HSE06 predicts that ZnGaON (Pmc2_1) has a calculated band gap of 1.8 eV. HSE06 predicts that Cu2InGaTe4 (I-4) has a calculated band gap of 1.2 eV. Experimentally, Cu2InGaTe4 (alloy, I-42d) has a band gap of 1.27 eV (film, optical absorption). HSE06 predicts that K2HgSnTe4 (I-42m) has a calculated band gap of 1.2 eV. GW (G0W0 from r2SCAN) predicts that cubic K2LiAlF6 (Fm-3m) has a calculated band gap of 13.0 eV. r2SCAN gives Mg4Te3Se (P-4m2) a calculated band gap of 2.8 eV. r2SCAN gives Mn3Ge2 (R-3m) a calculated band gap of 0.0 eV. DD-r2SCANH with spin-orbit coupling predicts that Sr9Cu2Zn4O14 (C2/m) has a calculated band gap of 4.6 eV. HSE06 predicts that BaAlO(BO3) (P-6) has a calculated band gap of 5.7 eV. HSE06 predicts that WSeS (P-3m1) has a calculated band gap of 1.3 eV. Measurements on WSeS (P3m1) find an optical gap of 1.89 eV (film, 1 layer, 4 K, reflectance contrast and photoluminescence). r2SCAN predicts that Au has a calculated band gap of 0.0 eV. When it is measured, the band gap is 0 eV (a metal, no gap). DD-RSH-CAM with spin-orbit coupling predicts that chalcopyrite BeSnAs2 (I-42d) has a calculated band gap of 1.2 eV. r2SCAN predicts that Zr2CuSb3 (P-4m2) has a calculated band gap of 0.0 eV. evGW0 predicts that Mg2ZnAs2 (P3m1) has a calculated band gap of 1.5 eV. HSE06 with spin-orbit coupling gives K2SnAs2Se6 (P-3) a calculated band gap of 1.3 eV. DD-r2SCANH with spin-orbit coupling predicts that MgHfO3 (R3c) has a calculated band gap of 8.2 eV. HSE06 predicts that Ba2Sr2As2O (I4/mmm) has a calculated band gap of 1.2 eV. r2SCAN predicts that KReO4 (I4_1/a) has a calculated band gap of 4.6 eV. HSE06 predicts that LiOH (P4/nmm) has a calculated band gap of 6.2 eV. HSE06 with spin-orbit coupling gives AgGaGeS4 (P1) a calculated band gap of 2.6 eV. Measurements on AgGaGeS4 (Fdd2) find a band gap of 2.8 eV. HSE06 predicts that NiVO4 (C2/c) has a calculated band gap of 2.2 eV. optB86b-vdW predicts that Nd2BC (C2/m) (remark: 4f levels left out) has a calculated band gap of 0.0 eV. r2SCAN predicts that Li3Ca2SbO6 (C2/m) has a calculated band gap of 4.2 eV. HSE06 predicts that Sr6BiAl(BO3)6 (R-3) has a calculated band gap of 5.6 eV. HSE06 gives MnFeGaO4 (Imma) a calculated band gap of 2.3 eV. GW (G0W0 from r2SCAN) predicts that C2ONSF (Pca2_1) has a calculated band gap of 6.8 eV. HSE06 predicts that Cs3Li2Cl5 (Imm2) has a calculated band gap of 6.7 eV. r2SCAN0 predicts that SrHfO3 (R-3c) has a calculated band gap of 7.0 eV. Measurements on SrHfO3 (cubic perovskite, Pm-3m) find a band gap of 6.1 eV. r2SCAN predicts that Hf2ZrNi4Si4 (Immm) has a calculated band gap of 0.0 eV. HSE06 gives kyanite (Al2SiO5) a calculated band gap of 7.7 eV. As measured, Al2SiO5 (P-1) has a band gap of 9.4 eV (kyanite, 300 K, normal-incidence specular reflectance). HSE06 predicts that Li2ZnSnTe4 (I-42m) has a calculated band gap of 1.3 eV. HSE06 gives Mg3O(OH)4 (P-3m1) a calculated band gap of 5.6 eV. r2SCAN gives SrCaMnO4 (I4mm) a calculated band gap of 1.3 eV.